First-principles data

Formula; Space group; Case; Theory; Mean atomic volume [A^3/atom]; experiment
Ti2Cr6C4AsP3; Cm; -; DFT (PBEsol); 10.8; -
Y4In3GaO12; P-1; -; MACE-MPA-0 (machine-learned potential); 12.9; -
SnSi5N8; I-4; -; PET-OMAD-S (machine-learned potential); 10.5; -
Ag5F4Br; I4/m; -; DFT (PBEsol); 15.7; -
Li8Zn; I4/mmm; -; AM05; 17.9; -
β-SnS; Cmcm; -; MACE-MPA-0 (machine-learned potential); 25.6; SnS (Pnma): volume 24.19 Å³/atom (diffraction)
Zr4Ir4Si3Ge; Pm; uniaxial strain ε = -3% along [100]; DFT (PBEsol); 15.7; -
Y2Pt2In; P4/mbm; +1.5% (001) biaxial strain; r2SCAN+SOC; 22.3; -
CaAlF6; Fm-3m; -; DFT (LDA); 15.6; -
ScSb2O4Cl; P4/mmm; -; hybrid DFT (HSE06); 14.6; -
YCuP2Se6; P-31c; -; r2SCAN+D3(BJ); 24.4; -
HfWV2C4; C2/m; -; DFT (r2SCAN); 10.2; -